Calculations on ordered Ni2Ge0.25Si0.75 [Imm2, No. 44] (P = 4 GPa) with DFT (PBEsol) yield a volume of 10.6 Å³/atom.
Calculations on Mo2HfN3 [P-6m2, No. 187] with DFT (PBE) yield a density of states within about 0.4 eV of the Fermi level of 0.422 states/eV per atom.
With PBEsol0, we obtain for Al3PAsSb [Imm2, No. 44] a calculated band gap of 2.39 eV.
With revPBE, we obtain for Chevrel-phase Mo6LiSe8 a density of states within about 0.4 eV of the Fermi level of 0.551 states/eV per atom.
Calculations on LuY2LaO6 [P3m1, No. 156] (ε = +4.5% along [0001], all other strain components zero) with HSE06@PBE yield a calculated band gap of 5.73 eV.
With DFT (PBE), we obtain for ordered In0.5Ga0.5Se [I222, No. 23] ((001) plane strained biaxially by +2%, remaining dimensions unchanged) (remark: doubtful: the gap is so narrow that the bands may be inverted) a hole mass (harmonic mean over directions) of 0.532 m_e.
With rSCAN, we obtain for MnPS3 [C2/m] (+3% biaxial strain in the (001) plane) a calculated band gap of 1.97 eV. In the lab, unstrained MnPS3 (monoclinic, C2/m) shows a band gap of 3.0 eV.
With revTPSS, we obtain for Al5PAs4 [R3m] (-1% biaxial strain in the (0001) plane) a volume of 22.1 Å³/atom.
Calculations on Li2H2NCl [Pm] with vdW-DF (remark: doubtful) yield a hole mass (harmonic mean over directions) of 0.393 m_e.
Calculations on Al2InP3 [Cmc2_1, No. 36] (biaxially strained by -0.75% in the (001) plane) with GFN1-xTB (tight binding) yield a volume of 22.7 Å³/atom.
With DFT (PBE), we obtain for ordered Mg0.5Zn0.5SiN2 [Pc, No. 7] ((001) plane strained biaxially by +2%, remaining dimensions unchanged) a hole mass (harmonic mean over directions) of 1.201 m_e and a mean in-plane stress, positive in tension of 7.960 GPa.
Calculations on Li6CS [P-6m2, No. 187] (biaxially strained by +1.5% in the (0001) plane) with AM05 yield a volume of 12.6 Å³/atom.
With MACE-MPA-0 (machine-learned potential), we obtain for ordered PbHf0.5Ti0.5O3 [P4/mmm, No. 123] (P = 2 GPa) a volume of 13.4 Å³/atom.
Calculations on ordered Nb0.5Ta0.5Al3 [Cmmm, No. 65] with MACE-MPA-0 (machine-learned potential) yield a shear modulus (Hill average) of 117.2 GPa, a Young's modulus (Hill average) of 282.9 GPa, a Poisson's ratio (Hill average) of 0.208, a longitudinal speed of sound in a polycrystal of 7.336 km/s, a transverse speed of sound in a polycrystal of 4.457 km/s and an elastic Debye temperature of 590.1 K.
Calculations on ordered Ba0.5Sr0.5NbO3 [P4/mmm, No. 123] with DFT (PBEsol) yield a density of states within about 0.2 eV of the Fermi level of 0.242 states/eV per atom.
With DFT (PBEsol), we obtain for Ni5Fe2Mn [C222, No. 21] (biaxially strained by +3% in the (001) plane) a magnetic moment of 1.48 μB/atom.
With SevenNet-l3i5 (machine-learned potential), we obtain for AlB2-type NbB2 [P6/mmm] (-1% uniaxial strain along [0001]) an energy relative to the unstrained cell of 0.909 meV/atom and a uniaxial stress, positive in tension of -3.134 GPa.
With PBE+D3(BJ), we obtain for ordered AlAs0.25P0.75 [P-43m, No. 215] (in the unit cell of Ga4AsP3) a calculated band gap of 1.37 eV.
With DFT (PBEsol), we obtain for NbVAs2Cl2 [P2/m, No. 10] (biaxially strained by +3% in the (010) plane) a largest spin moment on one atom of 1.483 μB, an energy relative to the unstrained cell of 10.60 meV/atom and a mean in-plane stress, positive in tension of 2.729 GPa.
Calculations on ordered Ge0.4Si0.6 [R3m, No. 160] (biaxially strained by +3% in the (0001) plane) with DFT (PBEsol) yield a lattice constant c of 47.25 Å, a density of 3.453 g/cm³, a mean distance to the nearest neighbour of 2.394 Å, a shortest distance from Ge to its first shell of neighbours of 2.404 Å, a longest distance from Ge to its first shell of neighbours of 2.462 Å and a strain normal to the (0001) plane of -1.152 %.
Calculations on trigonal Te [P3_121, No. 152] (biaxially strained by +1% in the (0001) plane) with DFT (r2SCAN) yield a volume of 37.0 Å³/atom. Experiment gives unstrained Te (P3121) a volume of 34.00 Å³/atom (diffraction).
With r2SCAN+rVV10, we obtain for WNbS2Se2 [P3m1] (+3% biaxial strain in the (0001) plane) a density of states within about 0.2 eV of the Fermi level of 0.482 states/eV per atom.
With DFT (PBE), we obtain for ceria (CeO2) [Fm-3m] (+4.5% uniaxial strain along [111], other dimensions held) a mean distance to the nearest neighbour of 2.377 Å, a shortest distance from O to its first shell of neighbours of 2.377 Å and a longest distance from O to its first shell of neighbours of 2.476 Å.
Calculations on NaMg14Nb [P-6m2] (+1.5% biaxial strain in the (11-20) plane) with DFT (PBEsol) yield a volume of 22.5 Å³/atom.
With GFN1-xTB (tight binding), we obtain for ordered W0.25Mo0.75S2 [Pmm2, No. 25] (remark: doubtful: it relaxed to a cell whose proportions differ from the given one's by over 8%) a bulk modulus of 56 GPa.
Calculations on NiPdCoFe [Pmmm, No. 47] (biaxially strained by -3% in the (100) plane) with DFT (PBEsol) yield a magnetic moment of 1.38 μB/atom. When unstrained NiPdCoFe (alloy, Fm-3m) is measured, the saturation moment per atom is 1.453 μB (50 K, isothermal magnetization).
Calculations on Zn3S2Se [Imm2, No. 44] with PET-OMat-S (machine-learned potential) yield a bulk modulus of 64 GPa.
With GLLB-SC, we obtain for Zr3Si3N8 [Pm] (on the lattice of Ge3Si3N8) a calculated band gap of 3.63 eV.
With MACE-MPA-0+D3(BJ) (machine-learned potential), we obtain for LiSbSe2 [Cm, No. 8] a formation energy of -0.68 eV/atom.
With SevenNet-0 (machine-learned potential), we obtain for Mo2WN3 [P6_3/mmc, No. 194] a bulk modulus of 368 GPa.
With DFT (PBEsol), we obtain for InScSi2O7 [C2, No. 5] (biaxially strained by +1% in the (010) plane) a hole mass (harmonic mean over directions) of 2.248 m_e, an energy relative to the unstrained cell of 1.683 meV/atom and a mean in-plane stress, positive in tension of 2.508 GPa.
With rev-vdW-DF2, we obtain for PbSiCSn [R3m, No. 160] (P = 1.5 GPa) a lattice constant a of 3.290 Å, a lattice constant c of 52.20 Å, a density of 7.454 g/cm³, a mean distance to the nearest neighbour of 2.374 Å, a shortest distance from Si to its first shell of neighbours of 1.831 Å and a longest distance from Si to its first shell of neighbours of 1.981 Å.